Simulation summary

crystal; symmetry; case; expt.; functional; result
CoPt3Ge4; Pm; +0.8% biaxial strain in the (010) plane; -; MACE-MPA-0 (machine-learned potential); cell volume per atom 16.0 Å³/atom
BaCuSF; P4/nmm; on the lattice of BaCuSeF; -; WC; orientationally averaged effective hole mass (harmonic average) 1.001 m₀
Ba₂BiTaO₆; No. 38; initial symmetry: Cm (No. 8); Ba2BiTaO6 (R-3): band gap 3.2 eV (film, 40 nm, optical absorption); DFT (PBEsol); calculated band gap 0.51 eV
GaNbSe4; P2/m; -; -; DFT (PBEsol); density of states within about 0.2 eV of the Fermi energy 0.351 states/eV per atom
TiAl2; Cmmm; -2.4% uniaxial strain along [100]; -; PET-OMat-S (machine-learned potential); "strain-induced change in total energy 3.941 meV/atom; uniaxial stress (tension positive) -3.352 GPa"
Al4TeSeS2; Pm; -; -; DFT (PBEsol); cell volume per atom 25.8 Å³/atom
Mg₄HfSiO₈; No. 216; -; -; MACE-MPA-0+D3(BJ) (machine-learned potential); cell volume per atom 10.6 Å³/atom
Al₇P₄As₃; No. 160; R3m site ordering, fraction of unlike pairs = 29%; -; DFT (PBE); "ρ 2.902 g/cm^3; mean nearest-neighbour distance 2.407 Å; unit-cell parameter a 3.960 Å; lattice parameter c 67.92 Å"